Relaxed structures from a DFT study of interstitial Ta in ZrSiO4 (I41/amd)

They can include metastable forms and reference structures, such as a clean host or a free molecule. Learned potentials proposed many of the starting structures, and made any amorphous part.

A periodic cell (O64Si16TaZr16, charge +3), relaxed in r2SCAN with forces of up to 0.37 eV/Å left:
97
Lattice="6.6226 -6.6226 5.988 6.6226 6.6226 5.988 -6.6226 -6.6226 5.988" pbc="T T T"
O 1.17 -1.538 2.561
O -1.274 -1.786 2.716
Si -0.018 -1.638 3.739
Zr 3.374 1.67 3.763
O 3.297 -0.451 4.111
O 3.298 -2.882 4.178
O 0.107 -2.862 4.788
O -0.012 -0.396 4.782
Zr 0.034 -4.969 5.208
Si 3.303 -1.641 5.239
O 4.462 -4.956 5.622
O -2.04 -4.83 5.556
O 2.057 1.631 5.567
O 2.063 -4.986 5.679
O 4.502 1.651 5.657
O -4.513 -4.989 5.852
O 2.091 -1.636 6.317
O 4.535 -1.633 6.292
Si 3.279 -4.975 6.747
Si -3.092 -4.824 6.726
Zr 6.635 -1.645 6.738
Si 3.25 1.642 6.697
Zr 0.017 -1.657 6.761
Zr 6.382 4.734 6.752
Ta -5.089 -6.561 7.034
O -0.038 -6.171 7.144
O 6.479 -3.735 7.115
O 6.653 2.765 7.149
O 6.168 -6.181 7.235
O -0.025 -3.727 7.181
O 6.628 0.378 7.153
O -3.116 -6.225 7.645
O 3.321 -6.185 7.83
O 3.321 -3.756 7.809
O 3.26 0.436 7.789
O 3.236 2.861 7.777
O -3.148 -3.73 7.87
Si -0.004 -4.965 8.228
Si 6.41 -4.882 8.228
Zr 3.328 -1.666 8.212
Si 6.622 1.569 8.234
Zr -3.179 -8.409 8.291
Zr 3.267 -8.28 8.254
O 7.85 -1.698 8.65
O -1.183 -8.289 8.678
O 1.229 -8.243 8.657
O 7.939 -5.267 8.743
O 5.406 -1.681 8.666
O 1.252 -1.638 8.705
O -1.193 -1.53 8.748
O -1.224 -5.018 9.314
O 1.209 -4.97 9.305
O 5.388 1.623 9.263
O 7.828 1.603 9.312
O 5.42 -4.847 9.452
Zr 3.336 1.66 9.648
Si 0.037 -8.259 9.739
Si 6.637 -1.685 9.733
Zr 9.883 1.625 9.741
Zr 3.268 -4.987 9.753
Si 0.052 -1.622 9.792
O 3.329 -2.899 10.132
O 3.246 -9.531 10.167
O 3.328 -7.075 10.172
O 9.869 -2.896 10.161
O 3.368 -0.417 10.207
O 9.893 -0.448 10.164
O 0.031 -9.487 10.791
O 0.02 -7.058 10.811
O -0.067 -2.895 10.8
O 6.702 -2.926 10.789
O 6.605 -0.459 10.8
O 0.179 -0.443 10.995
Zr -0.152 -11.492 11.166
Si 3.323 -8.302 11.239
Zr -0.005 -5.008 11.216
Si 3.433 -1.704 11.19
Si 9.846 -1.671 11.219
Zr 6.533 -4.967 11.36
O 2.068 -4.977 11.647
O 4.497 -4.979 11.712
O 2.113 -8.323 12.324
O 4.56 -8.304 12.302
O 4.593 -1.777 12.303
O 2.172 -1.691 12.272
O 11.043 -1.689 12.304
O 8.662 -1.638 12.308
Si 3.259 -4.993 12.744
Zr 6.644 -1.643 12.727
O 6.639 -6.189 13.175
O 6.636 -3.752 13.197
O 3.267 -6.203 13.815
O 3.255 -3.783 13.827
Zr 3.333 -8.245 14.24
Si 6.631 -4.981 14.257
O 5.377 -4.99 15.297
O 7.819 -4.998 15.367

A periodic cell (O64Si16TaZr16, charge +3, atomic moments summing to 1.6 μB), relaxed in r2SCAN with forces of up to 0.34 eV/Å left:
97
Lattice="6.6226 -6.6226 5.988 6.6226 6.6226 5.988 -6.6226 -6.6226 5.988" pbc="T T T"
O 1.271 -1.812 2.622
O -1.171 -2.032 2.749
Si 0.151 -1.902 3.746
Zr 3.361 1.645 3.724
O 3.303 -0.457 4.144
O 3.31 -2.897 4.172
O -0.157 -0.401 4.434
O 0.161 -2.91 4.951
Si 3.312 -1.666 5.232
Zr 0.014 -5.02 5.258
O 2.1 1.587 5.648
O 4.542 1.616 5.648
O -4.546 -5.052 5.658
O -2.085 -4.959 5.657
O 2.113 -5.024 5.665
O 4.583 -4.932 5.684
O 4.538 -1.689 6.296
O 2.075 -1.595 6.294
Si -3.311 -4.98 6.722
Si 3.329 -4.914 6.712
Zr 6.637 -1.628 6.692
Si 3.324 1.564 6.704
Zr 6.686 4.832 6.683
Zr 0.021 -1.72 6.839
O 6.788 -3.733 7.002
O 0.002 -6.202 7.146
O 6.635 2.82 7.126
O 0.017 -3.769 7.214
O 6.629 0.413 7.159
O 6.472 -6.239 7.504
O -3.32 -6.19 7.809
O 3.403 -6.165 7.806
O -3.313 -3.747 7.779
O 3.225 -3.726 7.806
O 3.358 0.385 7.798
O 3.297 2.773 7.78
Zr 3.162 -8.497 8.126
Zr -3.263 -8.292 8.225
Si -0.011 -5.007 8.241
Si 6.776 -4.742 8.205
Zr 3.34 -1.64 8.215
Si 6.64 1.624 8.236
O -1.217 -8.268 8.63
O 1.195 -8.233 8.617
O 5.428 -1.692 8.628
O 7.862 -1.684 8.642
O -1.198 -1.639 8.677
O 1.233 -1.62 8.687
Ta 5.044 -6.639 8.959
O 5.45 -4.62 9.197
O -1.217 -5.002 9.311
O 1.198 -5.035 9.323
O 7.892 -4.834 9.332
O 5.427 1.668 9.312
O 7.862 1.658 9.299
Si -0.012 -8.264 9.7
Si 6.64 -1.649 9.705
Zr 3.338 1.616 9.724
Zr 9.947 1.642 9.71
Zr 3.164 -4.775 9.818
Si 0.013 -1.636 9.761
O 3.225 -9.543 10.136
O 3.41 -7.103 10.13
O 9.99 -2.889 10.143
O 3.359 -0.411 10.142
O 3.297 -2.8 10.161
O 9.968 -0.444 10.153
O 0.016 -9.503 10.726
O -0.001 -7.068 10.794
O 0.032 -2.893 10.794
O 6.632 -2.848 10.813
O 6.631 -0.438 10.781
O -0.005 -0.445 10.88
Zr 0.023 -11.551 11.104
Si 3.332 -8.351 11.227
Zr -0.018 -5.003 11.231
Si 9.973 -1.67 11.208
Si 3.325 -1.59 11.236
Zr 6.682 -4.861 11.259
O 4.544 -4.959 11.598
O 2.092 -4.944 11.677
O 4.585 -8.337 12.257
O 2.113 -8.239 12.273
O 8.715 -1.708 12.252
O 11.167 -1.686 12.33
O 2.1 -1.612 12.291
O 4.543 -1.639 12.292
Si 3.351 -4.977 12.72
Zr 6.604 -1.645 12.696
O 6.618 -6.205 13.048
O 6.655 -3.755 13.135
O 3.347 -6.203 13.776
O 3.366 -3.757 13.784
Zr 3.324 -8.287 14.214
Si 6.635 -5.013 14.167
O 7.855 -5.03 15.242
O 5.426 -5.01 15.253

A periodic cell (O64Si16TaZr16, charge +1), relaxed in r2SCAN with forces of up to 0.41 eV/Å left:
97
Lattice="6.6226 -6.6226 5.988 6.6226 6.6226 5.988 -6.6226 -6.6226 5.988" pbc="T T T"
Ta 1.657 0.17 1.51
O -1.275 -1.779 2.688
O 1.175 -1.578 2.66
Si -0.061 -1.663 3.745
Zr 3.342 1.617 3.694
O 3.322 -2.901 4.2
O 3.371 -0.459 4.165
O 0.066 -2.877 4.8
O -0.068 -0.413 4.785
Zr 0.062 -4.981 5.185
Si 3.318 -1.668 5.253
O -2.012 -4.78 5.488
O 4.491 -4.955 5.639
O 2.062 1.601 5.583
O 4.516 1.639 5.648
O 2.087 -4.986 5.663
O -4.485 -5.085 5.925
O 4.531 -1.662 6.328
O 2.085 -1.644 6.306
Si 3.295 -4.976 6.743
Si -3.023 -4.869 6.693
Zr -0.004 -1.666 6.732
Zr 6.617 -1.645 6.729
Si 3.269 1.629 6.68
Zr 6.498 4.906 6.67
O -0.002 -6.184 7.137
O 6.476 -3.735 7.14
O 6.632 0.412 7.14
O 6.671 2.844 7.125
O -0.008 -3.753 7.151
O 6.112 -6.182 7.318
O -2.8 -6.196 7.619
O 3.298 -6.188 7.822
O 3.301 -3.755 7.811
O -3.179 -3.742 7.818
O 3.282 0.423 7.777
O 3.247 2.847 7.763
Zr 3.289 -8.285 8.214
Si -0.003 -4.975 8.218
Zr 3.301 -1.671 8.23
Si 6.648 1.636 8.197
Zr -3.2 -8.339 8.296
Si 6.313 -4.862 8.263
O -1.232 -1.656 8.64
O 7.823 -1.684 8.638
O -1.145 -8.326 8.664
O 1.252 -8.27 8.659
O 5.382 -1.692 8.681
O 1.212 -1.638 8.656
O 7.764 -5.073 9.05
O 5.408 1.645 9.224
O -1.198 -4.954 9.322
O 1.207 -4.986 9.296
O 7.846 1.623 9.295
O 5.3 -4.789 9.466
Zr 3.355 1.655 9.629
Si 0.053 -8.307 9.745
Si -0.017 -1.66 9.713
Si 6.619 -1.682 9.732
Zr 9.937 1.637 9.734
Zr 3.231 -4.98 9.777
O 3.232 -9.532 10.146
O 9.858 -2.906 10.129
O 9.91 -0.46 10.147
O 3.315 -7.074 10.16
O 3.221 -2.872 10.162
O 3.368 -0.412 10.18
O 0.056 -9.527 10.813
O 0.012 -7.081 10.804
O -0.02 -2.894 10.765
O 6.691 -2.911 10.798
O -0.059 -0.451 10.806
O 6.603 -0.453 10.791
Si 3.302 -8.305 11.216
Zr -0.023 -4.982 11.21
Si 3.358 -1.662 11.221
Si 9.867 -1.691 11.202
Zr -0.058 -11.612 11.256
Zr 6.561 -4.966 11.318
O 2.07 -5 11.655
O 4.509 -4.974 11.724
O 2.097 -8.316 12.309
O 4.537 -8.315 12.27
O 4.577 -1.796 12.27
O 11.069 -1.711 12.282
O 2.125 -1.568 12.309
O 8.67 -1.65 12.29
Zr 6.631 -1.661 12.733
Si 3.27 -4.988 12.753
O 6.635 -6.199 13.172
O 6.674 -3.772 13.184
O 3.287 -6.214 13.808
O 3.242 -3.783 13.827
Zr 3.304 -8.271 14.219
Si 6.649 -4.991 14.264
O 5.406 -4.981 15.303
O 7.855 -5.016 15.365

A periodic cell (O64Si16TaZr16, charge +1, atomic moments summing to 1.5 μB), relaxed in r2SCAN with forces of up to 0.25 eV/Å left:
97
Lattice="6.6226 -6.6226 5.988 6.6226 6.6226 5.988 -6.6226 -6.6226 5.988" pbc="T T T"
Ta 1.649 0.125 1.512
O -1.262 -1.77 2.694
O 1.2 -1.657 2.693
Zr 3.366 1.656 3.749
Si -0.046 -1.681 3.756
O 3.335 -0.442 4.148
O 3.327 -2.904 4.197
O 0.037 -2.887 4.824
O -0.052 -0.424 4.784
Zr 0.039 -4.982 5.21
Si 3.309 -1.655 5.236
O -2.038 -4.813 5.535
O 4.493 -4.966 5.628
O 2.077 1.619 5.601
O 2.081 -4.991 5.663
O 4.516 1.649 5.657
O -4.512 -5.039 5.882
O 2.082 -1.643 6.3
O 4.526 -1.644 6.309
Si 3.296 -4.978 6.735
Si -3.094 -4.855 6.714
Zr -0.005 -1.667 6.74
Zr 6.617 -1.643 6.723
Si 3.277 1.638 6.707
Zr 6.501 4.858 6.697
O -0.018 -6.184 7.142
O 6.488 -3.722 7.112
O 6.624 0.401 7.148
O 6.654 2.811 7.13
O -0.01 -3.749 7.169
O 6.191 -6.168 7.27
O -2.882 -6.18 7.681
O 3.312 -6.186 7.817
O 3.302 -3.751 7.792
O -3.195 -3.73 7.845
O 3.285 0.427 7.79
O 3.257 2.854 7.784
Zr 3.295 -8.284 8.222
Si -0.004 -4.976 8.226
Si 6.383 -4.844 8.245
Zr 3.303 -1.67 8.221
Si 6.631 1.617 8.213
Zr -3.195 -8.395 8.266
O 7.826 -1.679 8.642
O -1.146 -8.314 8.652
O 1.254 -8.26 8.656
O 5.385 -1.687 8.668
O -1.228 -1.639 8.655
O 1.216 -1.638 8.658
O 7.79 -5.017 9.096
O -1.199 -4.962 9.333
O 1.212 -4.991 9.296
O 5.399 1.638 9.251
O 7.835 1.619 9.303
O 5.322 -4.813 9.419
Si 0.049 -8.289 9.732
Si 6.616 -1.678 9.727
Si -0.008 -1.649 9.726
Zr 3.337 1.649 9.667
Zr 9.918 1.635 9.73
Zr 3.251 -4.983 9.752
O 3.25 -2.885 10.14
O 9.91 -0.452 10.148
O 3.243 -9.53 10.154
O 3.323 -7.076 10.158
O 9.878 -2.896 10.154
O 3.35 -0.423 10.178
O 0.042 -9.515 10.791
O 0.011 -7.072 10.801
O -0.022 -2.897 10.764
O 6.677 -2.905 10.793
O 6.596 -0.452 10.791
O -0.025 -0.435 10.816
Zr -0.078 -11.579 11.205
Si 3.304 -8.302 11.221
Zr -0.003 -4.982 11.218
Si 3.342 -1.679 11.209
Si 9.874 -1.671 11.215
Zr 6.582 -4.971 11.276
O 2.081 -5.006 11.647
O 4.519 -4.985 11.696
O 2.094 -8.307 12.306
O 4.534 -8.31 12.283
O 4.564 -1.779 12.264
O 11.071 -1.693 12.294
O 2.104 -1.645 12.281
O 8.669 -1.641 12.292
Si 3.286 -5.011 12.734
Zr 6.627 -1.66 12.724
O 6.633 -6.193 13.157
O 6.663 -3.767 13.163
O 3.294 -6.226 13.799
O 3.264 -3.817 13.82
Zr 3.303 -8.272 14.226
Si 6.642 -4.982 14.239
O 5.403 -4.971 15.29
O 7.84 -4.998 15.347

A periodic cell (O64Si16TaZr16, charge -1), relaxed in r2SCAN with forces of up to 0.32 eV/Å left:
97
Lattice="6.6226 -6.6226 5.988 6.6226 6.6226 5.988 -6.6226 -6.6226 5.988" pbc="T T T"
Ta 1.709 0.244 1.591
O -1.265 -1.768 2.687
O 1.185 -1.602 2.712
Zr 3.213 1.538 3.482
Si -0.058 -1.674 3.76
O 3.314 -2.927 4.217
O 3.442 -0.482 4.188
O 0.032 -2.887 4.819
O -0.085 -0.439 4.807
Zr 0.026 -4.982 5.208
Si 3.331 -1.681 5.253
O -2.031 -4.822 5.516
O 4.498 -4.96 5.645
O 2.07 1.585 5.613
O -4.456 -5.01 5.741
O 2.079 -4.996 5.659
O 4.586 1.654 5.758
O 4.534 -1.688 6.344
O 2.087 -1.643 6.3
Si 3.289 -4.983 6.734
Si -3.115 -4.846 6.711
Zr -0.007 -1.664 6.739
Zr 6.625 -1.643 6.733
Si 3.283 1.627 6.687
Zr 6.53 4.91 6.704
O 0.011 -6.188 7.137
O 6.472 -3.719 7.147
O 6.69 2.862 7.15
O -0.004 -3.749 7.166
O 6.649 0.41 7.159
O 6.152 -6.194 7.292
O -2.747 -6.231 7.567
O -2.98 -3.619 7.733
O 3.292 -6.203 7.802
O 3.267 -3.755 7.791
O 3.278 0.419 7.796
O 3.228 2.845 7.785
Zr 3.291 -8.302 8.21
Si -0.026 -4.981 8.227
Zr 3.306 -1.666 8.229
Si 6.643 1.641 8.207
Zr -3.219 -8.332 8.279
Si 6.348 -4.869 8.26
O 7.82 -1.685 8.637
O -1.136 -8.328 8.651
O 1.257 -8.276 8.664
O 5.385 -1.678 8.68
O -1.211 -1.614 8.655
O 1.22 -1.633 8.667
O 5.402 1.653 9.235
O -1.203 -4.98 9.336
O 1.2 -4.988 9.288
O 7.612 -5.036 9.288
O 7.836 1.625 9.308
O 5.236 -4.804 9.396
Si 0.048 -8.307 9.74
Si 6.619 -1.678 9.731
Si -0.004 -1.648 9.729
Zr 3.331 1.646 9.679
Zr 9.931 1.637 9.735
Zr 3.216 -4.982 9.765
O 3.269 -9.511 10.148
O 3.299 -7.07 10.146
O 3.225 -2.882 10.144
O 9.833 -2.905 10.098
O 9.924 -0.458 10.166
O 3.372 -0.436 10.166
O 0.048 -9.527 10.808
O 0.019 -7.091 10.811
O -0.007 -2.88 10.781
O 6.659 -2.894 10.804
O -0.038 -0.442 10.824
O 6.609 -0.448 10.788
Si 3.311 -8.287 11.218
Zr -0.068 -4.983 11.205
Si 3.342 -1.677 11.213
Si 9.876 -1.719 11.192
Zr -0.022 -11.609 11.263
Zr 6.589 -4.977 11.268
O 2.059 -5.002 11.654
O 4.502 -4.979 11.702
O 4.57 -1.814 12.25
O 2.103 -8.313 12.304
O 4.551 -8.231 12.257
O 8.679 -1.667 12.287
O 11.09 -1.739 12.273
O 2.104 -1.589 12.273
Si 3.268 -4.992 12.741
Zr 6.62 -1.667 12.729
O 6.628 -6.197 13.163
O 6.663 -3.765 13.177
O 3.284 -6.213 13.806
O 3.24 -3.797 13.824
Zr 3.318 -8.272 14.233
Si 6.633 -4.986 14.247
O 5.398 -4.985 15.296
O 7.836 -5.015 15.341

A periodic cell (O64Si16TaZr16, charge -1, atomic moments summing to 1.4 μB), relaxed in r2SCAN with forces of up to 0.24 eV/Å left:
97
Lattice="6.6226 -6.6226 5.988 6.6226 6.6226 5.988 -6.6226 -6.6226 5.988" pbc="T T T"
O 0.491 0.267 0.953
O -1.165 -1.65 2.626
O 1.293 -1.737 2.706
Si 0.049 -1.621 3.73
Zr 3.253 1.614 3.731
O 3.39 -2.916 4.184
O 3.338 -0.469 4.164
O -0.04 -2.85 4.795
O -0.001 -0.399 4.8
Zr -0.037 -4.942 5.212
Si 3.337 -1.683 5.241
O -4.454 -4.912 5.603
O 2.031 -4.835 5.575
O -2.069 -4.988 5.676
O 2.113 1.625 5.679
O 4.546 1.628 5.654
O 4.47 -5.055 5.792
O 2.092 -1.667 6.274
O 4.535 -1.691 6.342
Zr 6.791 4.839 6.632
Si -3.301 -4.991 6.735
Si 3.118 -4.861 6.735
Zr 0.006 -1.64 6.709
Si 3.34 1.618 6.731
Zr 6.638 -1.709 6.752
O 6.668 2.781 7.122
O 0.018 -6.17 7.155
O 0.01 -3.741 7.156
O 6.723 -3.745 7.192
O 6.613 0.368 7.171
Ta 5.049 -6.49 7.388
O 2.937 -6.171 7.723
O -3.3 -6.22 7.79
O -3.325 -3.779 7.806
O 3.21 -3.697 7.819
O 3.337 0.402 7.805
O 3.315 2.814 7.823
Zr -3.278 -8.316 8.225
Si 0.001 -4.96 8.242
Si 6.634 1.599 8.216
Zr 3.261 -8.357 8.268
Zr 3.327 -1.643 8.254
Si 6.392 -4.825 8.422
O -1.226 -1.732 8.629
O 1.228 -1.65 8.608
O -1.226 -8.294 8.671
O 1.187 -8.317 8.689
O 5.431 -1.663 8.72
O 7.868 -1.65 8.664
O -1.24 -4.99 9.288
O 1.213 -4.971 9.32
O 7.851 1.633 9.28
O 5.409 1.653 9.286
O 7.777 -4.972 9.355
Zr 3.418 -4.98 9.715
O 5.463 -4.232 9.675
Si 0.01 -1.708 9.672
Zr 3.322 1.645 9.721
Zr 9.932 1.622 9.705
Si -0.024 -8.328 9.758
Si 6.679 -1.637 9.771
O 3.33 -7.084 10.135
O 3.275 -2.872 10.136
O 9.915 -2.918 10.126
O 3.345 -9.524 10.174
O 9.948 -0.465 10.196
O 3.35 -0.439 10.174
O 0.08 -2.937 10.728
O -0.03 -0.486 10.711
O -0.015 -9.544 10.825
O -0.015 -7.103 10.814
O 6.651 -0.375 10.793
O 6.882 -2.755 10.938
Si 3.326 -8.286 11.224
Zr 0.02 -5.022 11.198
Si 3.405 -1.685 11.214
Si 9.946 -1.728 11.219
Zr 0.109 -11.656 11.296
Zr 6.636 -4.881 11.301
O 4.542 -5.079 11.71
O 2.1 -5.027 11.655
O 11.212 -1.821 12.235
O 2.103 -8.288 12.289
O 4.535 -8.281 12.301
O 2.233 -1.747 12.312
O 4.636 -1.69 12.262
O 8.774 -1.686 12.336
Si 3.303 -5.026 12.734
Zr 6.682 -1.626 12.756
O 6.616 -6.203 13.189
O 6.619 -3.754 13.21
O 3.283 -6.228 13.83
O 3.338 -3.796 13.801
Zr 3.316 -8.317 14.211
Si 6.611 -4.993 14.268
O 5.393 -5.003 15.34
O 7.856 -5.001 15.306

A periodic cell (O64Si16TaZr16, charge -3), relaxed in r2SCAN with forces of up to 0.45 eV/Å left:
97
Lattice="6.6226 -6.6226 5.988 6.6226 6.6226 5.988 -6.6226 -6.6226 5.988" pbc="T T T"
Ta 1.673 0.177 1.632
O -1.179 -1.71 2.624
O 1.269 -1.785 2.771
Zr 3.289 1.537 3.508
Si -0.015 -1.719 3.747
O 3.371 -2.935 4.241
O 3.354 -0.49 4.234
O -0.045 -2.912 4.838
O -0.04 -0.467 4.783
Zr -0.065 -5.007 5.239
Si 3.318 -1.702 5.283
O -2.141 -5.005 5.587
O 4.509 -5 5.641
O 2.058 1.593 5.617
O 2.049 -4.983 5.686
O 4.552 1.628 5.702
O 2.066 -1.706 6.312
O 4.515 -1.639 6.371
Si -3.53 -4.877 6.564
Si 3.304 -4.968 6.716
Zr -0.019 -1.686 6.733
Zr 6.616 -1.649 6.71
Si 3.277 1.624 6.681
Zr 6.562 4.936 6.678
O 6.644 2.839 7.14
O 0.01 -6.225 7.175
O -0.042 -3.778 7.158
O 6.383 -3.645 7.226
O 6.64 0.41 7.165
O 6.133 -6.193 7.329
O -3.139 -3.705 7.717
O 3.285 -6.176 7.811
O 3.293 -3.743 7.803
O 3.267 0.415 7.772
O 3.257 2.86 7.752
O -2.764 -6.337 7.863
Zr 3.355 -8.252 8.185
Si -0.031 -4.994 8.231
Si 6.646 1.638 8.225
Zr -3.186 -8.356 8.327
Si 6.376 -4.855 8.265
Zr 3.298 -1.642 8.257
O -1.23 -1.672 8.639
O 1.196 -1.662 8.65
O 7.814 -1.699 8.627
O -1.1 -8.385 8.653
O 1.302 -8.319 8.698
O 5.369 -1.63 8.715
O 1.207 -4.978 9.281
O 7.669 -5.015 9.275
O 5.407 1.642 9.264
O 7.835 1.632 9.323
O -1.187 -4.935 9.354
O 5.273 -4.828 9.425
Si -0.023 -1.67 9.719
Si 6.621 -1.677 9.732
Zr 3.307 1.744 9.675
Si 0.073 -8.333 9.759
Zr 3.232 -4.939 9.762
Zr 9.972 1.606 9.763
O 3.574 -9.357 9.998
O 9.875 -2.932 10.104
O 9.893 -0.491 10.139
O 3.303 -6.995 10.159
O 3.237 -2.847 10.175
O 3.296 -0.417 10.15
O 0.012 -7.064 10.777
O 0.013 -2.907 10.764
O 6.662 -2.903 10.798
O -0.076 -0.476 10.798
O 6.641 -0.463 10.804
O -0.009 -9.498 10.859
Si 3.343 -8.258 11.181
Zr -0.049 -4.977 11.224
Si 9.883 -1.729 11.181
Si 3.333 -1.617 11.244
O 2.23 -10.772 11.303
Zr 6.597 -4.996 11.263
Zr 0.299 -11.687 11.465
O 2.066 -4.966 11.657
O 4.507 -4.978 11.713
O 2.106 -8.263 12.243
O 4.592 -1.755 12.248
O 4.543 -8.242 12.272
O 8.683 -1.683 12.276
O 11.09 -1.722 12.259
O 2.136 -1.654 12.357
Zr 6.636 -1.696 12.738
Si 3.271 -5.003 12.754
O 6.618 -6.226 13.13
O 6.675 -3.796 13.16
O 3.237 -6.247 13.781
O 3.269 -3.805 13.827
Zr 3.301 -8.331 14.195
Si 6.6 -5.024 14.243
O 5.31 -5.025 15.174
O 7.824 -5.082 15.289

A periodic cell (O64Si16TaZr16, charge +5), relaxed in r2SCAN with forces of up to 0.12 eV/Å left:
97
Lattice="6.6226 -6.6226 5.988 6.6226 6.6226 5.988 -6.6226 -6.6226 5.988" pbc="T T T"
O 1.248 -1.863 2.6
O -1.186 -1.795 2.648
Si 0.12 -1.85 3.713
Zr 3.38 1.611 3.742
O 3.281 -0.47 4.138
O 3.287 -2.913 4.166
O -0.139 -0.309 4.326
O 0.048 -2.858 4.913
Si 3.278 -1.681 5.217
Zr 0.008 -4.987 5.254
O 2.104 -5.058 5.705
O -4.536 -5.046 5.662
O -2.085 -4.944 5.671
O 4.573 -4.917 5.656
O 2.108 1.597 5.688
O 4.551 1.577 5.669
O 4.5 -1.694 6.291
O 2.042 -1.606 6.277
Zr 6.58 -1.643 6.579
Zr 6.692 4.763 6.618
Si -3.317 -4.987 6.736
Si 3.347 -4.889 6.697
Si 3.337 1.571 6.733
Zr 0.009 -1.744 6.828
O 6.726 -3.743 7
O -0.021 -6.217 7.137
O 6.591 2.763 7.122
O 6.492 -6.361 7.223
O 0.03 -3.785 7.199
O 6.679 0.332 7.22
O -3.296 -6.196 7.82
O 3.631 -6.142 7.825
O -3.363 -3.745 7.786
O 3.219 -3.748 7.833
O 3.349 0.396 7.825
O 3.32 2.796 7.805
Zr 3.166 -8.499 8.16
Zr -3.286 -8.301 8.224
Si -0.017 -5.026 8.227
Zr 3.283 -1.623 8.208
Si 6.639 1.588 8.254
Si 7.04 -3.833 8.544
O -1.22 -8.308 8.618
O 1.211 -8.225 8.64
O 5.362 -1.694 8.646
Ta 5.399 -6.388 8.657
O 7.677 -2.222 8.721
O -1.214 -1.702 8.66
O 1.214 -1.666 8.66
O 5.55 -4.547 9.207
O 1.21 -5.096 9.301
O -1.204 -4.992 9.315
O 5.42 1.661 9.323
O 7.856 1.669 9.319
O 7.917 -4.847 9.375
Si -0.024 -8.31 9.69
Si 0.004 -1.691 9.733
Zr 9.949 1.635 9.711
Zr 3.115 -4.77 9.837
Si 6.486 -1.64 9.788
Zr 3.332 1.632 9.767
O 3.592 -7.014 10.046
O 3.265 -9.461 10.128
O 9.872 -0.491 10.111
O 3.342 -0.417 10.139
O 9.983 -2.919 10.151
O 3.28 -2.816 10.171
O 0.008 -9.533 10.729
O -0.047 -7.094 10.771
O 0.048 -2.956 10.758
O -0.006 -0.505 10.828
O 6.678 -0.417 10.763
O 6.521 -2.869 10.861
Zr 0.03 -11.63 11.177
Si 3.37 -8.231 11.197
Zr -0.034 -5.042 11.237
Si 9.938 -1.693 11.207
Si 3.323 -1.588 11.238
Zr 6.692 -4.906 11.356
O 4.535 -4.969 11.595
O 2.087 -4.969 11.673
O 4.584 -8.276 12.277
O 2.121 -8.176 12.254
O 8.701 -1.709 12.287
O 11.14 -1.694 12.315
O 2.104 -1.638 12.292
O 4.547 -1.623 12.284
Si 3.351 -4.993 12.729
Zr 6.59 -1.651 12.738
O 6.624 -6.222 13.081
O 6.666 -3.779 13.186
O 3.323 -6.22 13.787
O 3.372 -3.771 13.785
Zr 3.378 -8.304 14.208
Si 6.64 -5.038 14.226
O 5.423 -5.062 15.288
O 7.865 -5.04 15.285

A periodic cell (O64Si16TaZr16, charge -2, atomic moments summing to 0.7 μB), relaxed in r2SCAN with forces of up to 0.18 eV/Å left:
97
Lattice="6.6226 -6.6226 5.988 6.6226 6.6226 5.988 -6.6226 -6.6226 5.988" pbc="T T T"
Ta 1.676 0.179 1.635
O -1.191 -1.711 2.63
O 1.254 -1.792 2.743
Zr 3.34 1.558 3.595
Si -0.018 -1.72 3.744
O 3.367 -2.935 4.237
O 3.318 -0.491 4.239
O -0.039 -2.909 4.839
O -0.031 -0.46 4.772
Zr -0.053 -5.006 5.238
Si 3.312 -1.707 5.287
O -2.128 -5 5.596
O 4.509 -4.979 5.643
O 2.053 1.597 5.613
O 2.055 -4.982 5.684
O 4.53 1.619 5.666
O 2.068 -1.712 6.323
O 4.519 -1.65 6.364
Si -3.496 -4.898 6.557
Si 3.303 -4.962 6.723
Zr -0.017 -1.687 6.735
Zr 6.62 -1.646 6.713
Si 3.273 1.625 6.679
Zr 6.551 4.918 6.69
O 6.631 2.828 7.137
O 0.011 -6.221 7.177
O -0.037 -3.774 7.16
O 6.449 -3.676 7.192
O 6.632 0.406 7.161
O 6.14 -6.18 7.317
O -3.218 -3.749 7.748
O 3.267 2.864 7.741
O 3.289 -6.17 7.815
O 3.298 -3.74 7.809
O 3.275 0.416 7.766
O -2.771 -6.312 7.919
Zr 3.35 -8.248 8.188
Si -0.022 -4.99 8.23
Si 6.642 1.631 8.226
Zr -3.177 -8.359 8.333
Si 6.361 -4.857 8.262
Zr 3.297 -1.642 8.258
O 7.818 -1.692 8.626
O -1.1 -8.38 8.653
O 1.301 -8.318 8.694
O -1.231 -1.667 8.654
O 1.198 -1.656 8.651
O 5.374 -1.648 8.707
O 7.704 -5.01 9.212
O 1.21 -4.978 9.288
O 5.408 1.639 9.27
O 7.836 1.63 9.318
O -1.175 -4.912 9.359
O 5.283 -4.813 9.429
Si -0.015 -1.663 9.725
Si 6.625 -1.678 9.732
Zr 3.311 1.745 9.652
Si 0.074 -8.328 9.753
Zr 3.232 -4.939 9.767
Zr 9.957 1.607 9.757
O 3.546 -9.37 10.01
O 9.888 -2.926 10.113
O 9.893 -0.484 10.138
O 3.312 -6.997 10.167
O 3.237 -2.839 10.181
O 3.285 -0.399 10.166
O -0.015 -9.507 10.844
O 0.014 -7.069 10.782
O 0.014 -2.898 10.774
O 6.671 -2.906 10.794
O -0.031 -0.462 10.812
O 6.637 -0.463 10.804
Si 3.343 -8.262 11.185
Zr -0.034 -4.975 11.228
Si 9.884 -1.716 11.186
Si 3.334 -1.611 11.247
O 2.206 -10.874 11.292
Zr 6.592 -4.992 11.259
Zr 0.187 -11.647 11.37
O 2.068 -4.967 11.662
O 4.509 -4.98 11.708
O 2.102 -8.29 12.24
O 4.537 -8.267 12.285
O 4.589 -1.739 12.258
O 8.684 -1.677 12.279
O 11.093 -1.705 12.26
O 2.134 -1.623 12.361
Zr 6.638 -1.691 12.736
Si 3.278 -5.008 12.754
O 6.597 -6.226 13.118
O 6.652 -3.796 13.149
O 3.248 -6.254 13.781
O 3.285 -3.812 13.831
Zr 3.299 -8.336 14.2
Si 6.592 -5.025 14.228
O 5.337 -5.032 15.218
O 7.823 -5.079 15.261
